Calculated properties

Crystal	Symmetry	Case	Functional	Remark	Result	lab value
CsRbIn$_{2}$BrCl$_{5}$	No. 44	-	DFT-PBEsol	-	formation energy from the elements -1.46 eV atom⁻¹	-
HfNbSi$_{4}$	No. 38	-	DFT-PBEsol	-	mean atomic volume 15.3 A^3/atom	-
Al3P2As	Pmm2	+1.2% shear strain between [001] and [100]	GFN1-xTB (tight binding)	without LO-TO splitting	maximum zone-center phonon frequency (no LO-TO splitting) 417 1/cm	-
H2CoO2	P-3m1	+1.6% biaxial strain in the (0001) plane	DFT (LDA)	doubtful: the average over energy may be far from the value at the Fermi level itself, and can even change the other way	mean density of states in a window of roughly ±0.2 eV centred on E$_{F}$ 0.973 states/eV per atom	-
Na2NbBiO6	R-3	-	DFT-PBEsol	-	mean atomic volume 12.5 A^3/atom	-
ZrMoCS	No. 187	+1% biaxial strain parallel to (0001)	DFT-PBEsol	-	mean density of states in a window of roughly ±0.4 eV centred on E$_{F}$ 0.522 states/eV per atom; strain energy E$_{s}$ 2.488 meV per atom; direction-averaged in-plane stress σ$_{ip}$ (positive for tension) 3.229 GPa	-
MoAg	No. 65	-2% biaxial strain parallel to (100)	DFT-PBE	-	mean atomic volume 16.4 A^3/atom	-
1T-NbSe2	P-3m1	-1% biaxial strain in the (0001) plane	GFN1-xTB (tight binding)	without LO-TO splitting	maximum zone-center phonon frequency (no LO-TO splitting) 279 1/cm	-
MgCdZn$_{2}$Te$_{4}$	No. 6	-	DFT-PBEsol	-	mean Te-site bond distance (CN = 4) 2.718 angstrom	-
PtAu	No. 123	-1% biaxial strain parallel to (110)	DFT-PBE	-	mean density of states in a window of roughly ±0.2 eV centred on E$_{F}$ 0.839 states/eV per atom; ⟨v$_{F}$⟩ 4.737 10⁵ m/s; strain energy E$_{s}$ 1.049 meV per atom; direction-averaged in-plane stress σ$_{ip}$ (positive for tension) -1.115 GPa	-
In$_{5}$AlP$_{4}$As$_{2}$	No. 8	+3% biaxial strain parallel to (001)	PET-MAD-S 1.6 (machine-learned potential)	-	mean atomic volume 26.8 A^3/atom	-
In$_{6}$N$_{5}$P	No. 8	-	GFN1-xTB (tight binding)	-	G$_{H}$ 23.19 GPa; VRH Young's modulus 62.80 GPa	-
zinc-blende Si$_{0.5}$Ge$_{0.5}$	-	-	GFN1-xTB (tight binding)	-	G$_{H}$ 38.95 GPa; VRH Young's modulus 99.86 GPa; total energy per atom referenced to the wurtzite (B4) structure -13.15 meV per atom; Hill-averaged Poisson ratio 0.282; Vickers hardness (empirical model) 5.881 GPa	-
B$_{6}$PN$_{5}$	No. 157	-	DFT-PBEsol	-	computed E$_{g}$ 3.40 eV	-
Ni$_{2}$MnIn	No. 225	-	LDA (VWN)	-	magnetic moment 1.04 μB/atom	saturation moment per atom = 1.1 μB
InScB$_{4}$N$_{6}$	No. 156	-	DFT-PBEsol	-	mean atomic volume 8.5 A^3/atom	-
YScAlN$_{3}$	No. 4	-	WC	-	computed E$_{g}$ (direct) 2.228 eV	-
LaLuAl$_{2}$O$_{6}$	No. 121	+2% [110] uniaxial strain	DFT-PBE	-	m$_{e}$* 0.76 m_e	-
Nb$_{2}$MoVSe$_{8}$	No. 6	-	DFT-PBEsol	doubtful	formation energy from the elements -0.59 eV atom⁻¹	-
ordered AlAs$_{0.5}$Sb$_{0.5}$	No. 115	-	MACE-MPA-0 (machine-learned potential)	-	G$_{H}$ 28.29 GPa; VRH Young's modulus 73.39 GPa; elastic constant C$_{11}$ 102.1 GPa; elastic constant C$_{12}$ 27.53 GPa; elastic constant C$_{13}$ 48.90 GPa; elastic constant C$_{33}$ 88.22 GPa	-
ZrGe	No. 225	-	DFT-PBEsol	-	formation energy from the elements -0.82 eV atom⁻¹	-
BaSrRu$_{2}$O$_{6}$	No. 123	-4.5% biaxial strain parallel to (001)	DFT (LDA)	-	mean density of states in a window of roughly ±0.2 eV centred on E$_{F}$ 0.707 states/eV per atom	-
GaBCO	-	ultrathin sheet	DFT-PBEsol	-	mean 2D Young's modulus 241.2 N/m	-
α-Ga	-	-	DFT-PBEsol	-	mean atomic volume 19.4 A^3/atom	volume = 19.47 Å³/atom (diffraction)